NiRbI₃ in P6₃/mmc, #194 by r²SCAN+U+rVV10 -> mean spins with what they induce (Ni) 2 μB
Y2ScAlO6 in P21/c by r²SCAN+SOC -> valence spin splitting 0.00 meV, valence spin splitting coefficient α 0.00 eV Å, conduction spin splitting 0.00 meV, conduction spin splitting coefficient α 0.00 eV Å
CdNaF₃ in R3c, #161 by r²SCAN -> electron mass (in the ab plane) 0.53 m_e, electron mass (along c) 0.51 m_e
C₆H₁₆I₂N₂Pd in C2/c, #15 by r²SCAN+rVV10 -> formation energy -0.18 eV per atom
Ti3Fe2Ga3 in P-62m by r²SCAN -> interband ε2 (0.5 eV) 60, interband ε2 (0.75 eV) 44, interband ε2 (1 eV) 35, interband ε2 (1.25 eV) 37, interband ε2 (1.5 eV) 38, interband ε2 (2 eV) 22
GaNi₆Ca₃B₂ in R-3m, #166 by r²SCAN -> states at the Fermi level 0.50 per eV per atom
GaPb₂NaO₆ in R3, #146 by r²SCAN shifted to the HSE06 gap -> refractive index at 589 nm (across c) 2.64, refractive index at 589 nm (along c) 2.70
NiFeTi₂Sb₂ in R3m, #160 by r²SCAN -> field gradient Vzz (Fe) 1.54 ×10²¹ V/m², field gradient's asymmetry (Fe) 0.00, field gradient Vzz (Ni) -1.04 ×10²¹ V/m², field gradient's asymmetry (Ni) 0.00, quadrupole coupling size (Ni) 4.06 MHz, highest NQR line (Ni) 2.03 MHz
BiPd₅As in P4/mmm, #123 by r²SCAN -> interband ε2 (3 eV) 13, interband ε2 (5 eV) 6.3
ZrInCuSe₃ in P2₁/m, #11 by HSE06 -> calculated least direct gap 1.06 eV, calculated band gap with spin-orbit coupling 0.76 eV
ZnRu₃Sc₂ in R-3m, #166 by r²SCAN -> magnetisation 0.19 T, spin polarisation at Fermi level 13 %
AgY₃SiSe₇ in P6₃, #173 by r²SCAN -> electrons per atom (filled shells, Ag 4d) 9.7, band centre from the valence band top (filled shells, Ag 4d) -3.99 eV, electrons per atom (filled shells, Y 4d) 1.7, electrons per atom (filled shells, Si 3p) 2.3, electrons per atom (filled shells, Se 4p) 4.7, band centre from the valence band top (filled shells, Se 4p) -2.42 eV
Zr₂PdSe₆ in C2/m, #12 by HSE06 -> calculated band gap 0.00 eV
CoRb₄O₄ in P-1, #2 by r²SCAN+U -> formation energy -1.40 eV per atom
CdHg₂Th in Fm-3m, #225 by r²SCAN -> formation energy -0.30 eV per atom
Sn₃Pr₅ in P6₃/mcm, #193 by r²SCAN -> formation energy -0.81 eV per atom
Sr2PdIrO6 in C2/m by r²SCAN -> elastic constant (C46) 5.2 GPa
MnTi₄Sb₂ in I4/mcm, #140 by r²SCAN -> elastic constant (C11) 155 GPa, elastic constant (C12) 43.5 GPa, elastic constant (C13) 42.5 GPa, elastic constant (C33) 190 GPa, elastic constant (C44) 52.6 GPa, elastic constant (C66) 66.0 GPa
B3AsO6 in C2 by r²SCAN -> hydrostatic bulk modulus 40.8 GPa
cubic sodium tetraselenophosphate in I-43m, #217 by r²SCAN -> mean Bader charge (Na) 0.86 e, mean Bader charge (P) 0.51 e, mean Bader charge (Se) -0.77 e
tetragonal BaTiO3 in P4mm by r²SCAN -> mean Bader basin volume (Ba) 20.5 Å³, mean Bader basin volume (Ti) 7.1 Å³, mean Bader basin volume (O) 12.4 Å³
NpYRb₂Se₄ in P2/m, #10 by r²SCAN+rVV10 -> mean Bader charge (Rb) 0.79 e, mean Bader charge (Y) 1.98 e, mean Bader charge (Np) 1.80 e, mean Bader charge (Se) -1.34 e
ZnFe₂Y₆ in Immm, #71 by r²SCAN -> states at the Fermi level per eV per atom of its element (Y 4d) 0.82, states at the Fermi level per eV per atom of its element (Fe 3d) 0.55, states at the Fermi level per eV per atom of its element (Zn 3d) 0.014
Zn₃CdSe₄ in P-43m, #215 by GW (G0W0@r²SCAN) -> calculated least direct gap 2.37 eV, quasiparticle weight at valence top 0.78, quasiparticle weight at conduction bottom 0.81, calculated band gap with spin-orbit coupling 2.25 eV, calculated least direct gap with spin-orbit coupling 2.25 eV; vs observed: Zn3CdSe4 (alloy, F-43m): band gap 2.46 eV (film, 15 K, photoluminescence)